1. ScIn2SiSe2 in C2/c, at 1 GPa: DFT-r2SCAN average volume per atom 23.1 Å³ per atom
2. C8H7NSe2 in P2_1: r2SCAN+D3(BJ) average volume per atom 11.8 Å³ per atom
3. Cs2SiH6 in Fm-3m: DFT-HSE06 average volume per atom 17.3 Å³ per atom
4. ZnHg2SSe2 in P3m1: DFT (LDA) average volume per atom 19.8 Å³ per atom
5. Y2Al3Si2 in C2/m: mBEEF average volume per atom 18.9 Å³ per atom; vs expt.: volume = 19.11 Å³/atom (293 K, diffraction)
6. Zr4Pt4SiGe3 in Pm: DFT-HSE06 average volume per atom 16.8 Å³ per atom
7. Ru5Ni2Si2Ge2 in P3m1: DFT-PBEsol average volume per atom 13.3 Å³ per atom
8. Rb5CuO2Te in P4/mmm: DFT-PBEsol average volume per atom 32.0 Å³ per atom
9. AgAlTiSe4 in I-4: DFT-HSE06 average volume per atom 26.7 Å³ per atom
10. C12H8Br2AuN4 in P-1, at p = 7.5 GPa: HSE06+D3(BJ) average volume per atom 9.7 Å³ per atom
11. RbTlLi2Cd2Te4 in C222: DFT-PBEsol average volume per atom 29.8 Å³ per atom
12. PdO2F2 in P-1: r2SCAN+D3(BJ) average volume per atom 12.4 Å³ per atom
13. PdNiSi2 in P2_1/m, at p = 6 GPa: PET-OMAD-S (machine-learned potential) average volume per atom 12.8 Å³ per atom
14. ScNbMnFe in P4_2/mmc, (001) in-plane biaxial strain of +4.5%: DFT-PBEsol average volume per atom 15.0 Å³ per atom
15. Hf2N in I4_1/amd, +2.4% strain applied along the [110] axis: PET-OMat-S (machine-learned potential) average volume per atom 15.9 Å³ per atom
16. cubic perovskite LaCoO3: PET-OMat-S (machine-learned potential) average volume per atom 11.3 Å³ per atom; vs expt.: volume = 11.15 Å³/atom (diffraction)
17. PbMg4SSe4 in R3m: DFT-r2SCAN average volume per atom 21.5 Å³ per atom
18. Sc3Pt4Zn2 in C2/m: PET-OMat-S (machine-learned potential) average volume per atom 17.3 Å³ per atom
19. NiCo6Ag in P4/mmm, at p = 3 GPa: MACE-MPA-0 (machine-learned potential) average volume per atom 11.6 Å³ per atom
20. Cd2SeTe in P3m1: DFT (LDA) average volume per atom 30.5 Å³ per atom
21. Si2C3 in Imm2: r2SCAN+rVV10 average volume per atom 10.4 Å³ per atom
22. TiNb6 in I4/mmm: GFN1-xTB (tight binding) average volume per atom 18.4 Å³ per atom
23. C4H6N6O3 in C2/c, at p = 2 GPa: HSE06+D3 average volume per atom 8.6 Å³ per atom; vs expt.: C4H6N6O3 (C2/c) at ambient pressure: volume = 9.76 Å³/atom (100 K, diffraction)
24. Zr3AlN in Cmcm: HSEsol average volume per atom 17.0 Å³ per atom